At the HSE06+D3(BJ) level, hexagonal S2Se2TaW (P-6m2) shows a B0 of 71 GPa.
At the r2SCAN0 level, YN (P63/mmc) shows a calculated energy gap of 2.68 eV. In the lab, YN (Fm-3m) shows a band gap of 1.5 eV.
At the PBEsol level, trigonal Be5CdS4Te2 (P3m1) shows a mean atomic volume of 18.4 Å^3/atom.
According to LDA, tetragonal InSr4Zn (P4/mmm) has a lowest zone-centre optic mode frequency (negative when imaginary) of 43.64 1/cm.
According to HSE06, hexagonal Au5Hf (P-62m) has a B0 of 153 GPa.
According to HSE06, monoclinic AlCu2InO16W4 (C2) has a formation energy of -1.94 eV/atom.
At the PBEsol level, CdZnS2 (R3m) (+4.5% shear strain between [0001] and [11-20]) (remark: doubtful) shows a static dielectric constant κ of 9.7.
According to PET-MAD-S 1.6+D3(BJ) (machine-learned potential), cubic KLi3S4Ti (P-43m) has a lowest zone-centre optic mode frequency (negative when imaginary) of 105.5 1/cm.
According to PBEsol, rhombohedral Hg2Mg3S4Se (R3m) has a B0 of 56 GPa.
According to PBEsol, 2H-silicon carbide (+0.5% strain applied along the [11-20] axis) has an E_strained − E_unstrained of 0.355 meV atom⁻¹ and an applied uniaxial stress (σ > 0 for tension) of 2.354 GPa.
At the LDA level, rhombohedral strontium nitride hydride (Sr2NH) (R3m) shows a mean atomic volume of 18.6 Å^3/atom.
At the GW (G0W0@HSE06) level, CaGeS2 (Pm) (on the lattice of CaGeSe2) shows a calculated lowest direct band-gap energy E_dir of 1.533 eV.
At the PET-MAD-S 1.6+D3(BJ) (machine-learned potential) level, monoclinic Fr2I5Li3 (C2/m) shows a mean atomic volume of 39.0 Å^3/atom.
According to PBEsol, RbO4Cl (I-42m) has a mean atomic volume of 19.3 Å^3/atom. When RbO4Cl (Pnma) is measured, the volume is 16.82 Å³/atom (diffraction).
According to SCAN+rVV10, Sn2AsTe (R-3m) has a density of electronic states g(E) within roughly 0.2 eV on either side of the Fermi level of 0.546 states/eV per atom.
At the PBEsol level, trigonal F6SnSr (P312) shows a second-order elastic constant C33 of 59.18 GPa, a second-order elastic constant C44 of 32.21 GPa, a Poisson's ratio from the Hill-averaged bulk and shear moduli of 0.289, a speed of sound (longitudinal, polycrystalline) of 3.320 km/s, a vt (polycrystal) of 1.809 km/s and a Debye temperature from elastic wave velocities of 232.1 K.
At the r2SCAN+D3(BJ) level, monoclinic La2MgO6Ti (C2/m) shows a static dielectric constant κ of 33.4. When La(Mg0.5Ti0.5)O3 (alloy, P21/c) is measured, the static permittivity is 27 (ceramic, at microwave frequency, sol-gel derived).
At the PBEsol+DMFT level, trigonal CMoN5Ta5 (P3m1) shows a calculated energy gap of 0.00 eV.
According to r2SCANh, orthorhombic F5Na2OP (Imm2) has a mean atomic volume of 14.4 Å^3/atom.
According to HSE06, trigonal As4Cu2Mg2Sr3 (P-3m1) has a formation energy of -1.02 eV/atom.
According to PET-OMAD-S (machine-learned potential), triclinic Ag2BaS3SeSi (P1) has a formation energy of -0.88 eV/atom.
According to r2SCAN+D3(BJ), rhombohedral AsHSi (R3m) has a formation energy of -0.03 eV/atom.
At the PBE0 level, rhombohedral Ge3Hf3N8 (R-3m) ((11-20) in-plane biaxial strain of -1.5%) shows a calculated lowest direct band-gap energy E_dir of 3.507 eV.
At the PBEsol level, monoclinic HgLi2SSe3Sn (Cm) shows a vt (polycrystal) of 1.617 km/s and a Debye temperature from elastic wave velocities of 185.4 K.
At the r2SCAN level, Cs2MgI2Cl2 (I4/mmm) (-2.25% uniaxial strain along [100]) shows an E_strained − E_unstrained of 1.237 meV atom⁻¹ and an applied uniaxial stress (σ > 0 for tension) of -0.476 GPa.
At the r2SCAN level, K2S2O5 (P21/m) (-2.25% biaxial strain in the (001) plane, other dimensions held) (remark: without LO-TO splitting) shows a highest optical phonon frequency at Γ of 1189 1/cm.
At the PBEsol level, orthorhombic AlBGa3P5 (Imm2) shows a lowest zone-centre optic mode frequency (negative when imaginary) of 78.44 1/cm.
According to evGW0@PBEsol, orthorhombic S2Sc2Te (Immm) ((100) in-plane biaxial strain of +3%) has a calculated lowest direct band-gap energy E_dir of 2.746 eV.
According to PBEsol, monoclinic BiLi2SbTe4 (P2/m) has an average electron effective mass of 0.15 m_e.
At the PBEsol level, rhombohedral CsInS2 (R-3m) shows a mean atomic volume of 26.3 Å^3/atom.
According to PET-OMAD-S (machine-learned potential), AuCu (Pmmn) has a B0 of 155 GPa. In experiments on AuCu (alloy, Fm-3m), the bulk modulus is 163 GPa ((C11+2C12)/3 from measured elastic constants).
According to PBEsol, hexagonal RbScTe2 (P63/mmc) has a static dielectric constant κ of 16.1.